formula, symmetry, system, method, volume [Å³/atom], experimental value
Ti3ReNi2, P4/mmm, -, PET-OMat-S (machine-learned potential), 14, -
Al3As3Ga2Sb2, Cm, -1% (001) biaxial strain, DFT-PBEsol, 25, -
F2Mn2OS2Sr2, I4/mmm, -, DFT (r2SCAN), 17, -
Cd2Hg2S3Te, Pc, -, DFT (r2SCAN), 28, -
S8Sn2WZr, C2/m, -, HSE12s+SOC, 23, -
wurtzite InSb, -, -, PET-OMat-S (machine-learned potential), 37, InSb (F-43m): volume 34.12 Å³/atom (diffraction)
Al3Ca3Ga2Zn, P-62m, -, DFT-PBEsol, 21, -
B20 GeRu, -, -1% [110] uniaxial strain, DFT-PBEsol, 14, -
Li2Rb2SSe, P4mm, -, optB88-vdW, 25, -
cinnabar (HgS), P3_221, -1.6% (11-20) biaxial strain, r2SCAN+D3(BJ), 24, unstrained HgS (P3221): volume 23.55 Å³/atom (diffraction)
Li2InAlSe4, I-4, -, DFT (r2SCAN), 25, -
AlPSe3Te, P1, -, r2SCAN+D3(BJ), 28, -
BGa3P4, P-4m2, +2.25% (001) biaxial strain, hybrid DFT (HSE06), 18, -
Hf3ZrB2S2, P3m1, -, DFT-PBEsol, 16, -
B2NRh2Sr, I4/mmm, external pressure of 10 GPa, DFT (LDA), 12, -
SeTa2, P4/nmm, +0.8% [100] uniaxial strain, HSE06+D3(BJ), 17, unstrained SeTa2 (P4/nmm): volume 18.67 Å³/atom (diffraction)
As2Ca2Sr, P-3m1, +2.4% (0001) biaxial strain, DFT (r2SCAN), 31, -
BaMgPtGe2, I-4m2, -, DFT (r2SCAN), 22, -
LaInO, P4/nmm, -, hybrid DFT (HSE06), 24, -
Cu8Ir, I4/mmm, -, DFT (r2SCAN), 12, -
Al3In2Sb5, R3m, -, DFT (r2SCAN), 32, -
PTa, I4_1md, -1.6% (001) biaxial strain, DFT (r2SCAN), 15, -
CNTaV3, Cm, -, DFT-PBEsol, 11, -
AlInTe3, Cmc2_1, -, SevenNet-l3i5+D3(BJ) (machine-learned potential), 32, -